Simulation summary

* baddeleyite (ZrO₂): r²SCAN+D3(BJ)-ATM theoretical smallest direct gap 4.210 eV; vs experimental value: smallest direct gap = 5.3 eV (monoclinic, electron energy loss spectroscopy)